r²SCAN run on Ge2Bi2Te5 (Cm) finished: CBM effective mass = 0.16 m_0
PBEsol run on monoclinic HfZrSi2O8 (C2/m), neutral vacant oxygen site (site 4 of 4), 36-atom cell finished: maximum host-atom displacement = 0.277 Å
r²SCAN run on MgZnO2 (P4/mmm), (110) surface, 12.7 Å film finished: average nearest-neighbour interatomic distance = 2.110 Å, slab thickness d between the centres of the outermost atoms = 10.70 Å, minimum atomic pair distance r_min = 2.090 Å
r²SCAN run on monoclinic KO3Cl finished: E_f = -0.83 eV atom⁻¹; vs measured: formation enthalpy -397.7 kJ/mol (298.15 K, National Bureau of Standards evaluation of thermochemical measurements)